β-Ge3N4
functional: DFT-PBEsol
theoretical smallest direct gap: 1.981 eV

rock-salt BaS in Fm-3m, (110) surface, 6.7 Å film
functional: DFT-HSE06
theoretical smallest direct gap: 2.019 eV
observed: bulk BaS (NaCl type, Fm-3m): smallest direct gap = 3.94 eV (single crystal, 2 K, direct gap at X point)

InAlSeTe in P3m1, sheet, 2 layers
functional: PBE0@PBE
theoretical smallest direct gap: 1.842 eV

GaAlN2 in No. 123, (110) facet, 6.2 Å thin film
functional: DFT-PBEsol
theoretical smallest direct gap: 1.320 eV

ZrTiO4 in P2/c
functional: DFT-HSE06
theoretical smallest direct gap: 4.460 eV
observed: ZrTiO4 (alloy, Pbcn): band gap = 3.65 eV (diffuse reflectance at room temperature)

o-HfO2 in No. 29, (100) facet, 10.5 Å thin film
functional: DFT-r2SCAN
remark: doubtful: the cells may differ in a second way, such as a distortion that only some of them made, so their differences needn't come from the stated change
theoretical smallest direct gap: 4.548 eV
observed: bulk HfO2 (monoclinic, P21/c): smallest direct gap = 5.61 eV (powder, 300 K, diffuse reflectance)

Sn2PtS2Se4 in No. 8, 2D sheet, number of layers: 2
functional: PBE0@PBE
theoretical smallest direct gap: 2.137 eV

Al4P2AsSb in No. 160, (11-20) facet, 6.0 Å thin film
functional: r2SCAN+rVV10
theoretical smallest direct gap: 0.341 eV